DFT results

wurtzite ZnTe in P63mc, +3.38% shear strain between [1-100] and [11-20] by M08-SO -> calculated min. direct gap 3.630 eV [expt.: ZnTe (P63mc): band gap 2.3 eV (nanostructure, micro-photoluminescence of single nanowires at room temperature)]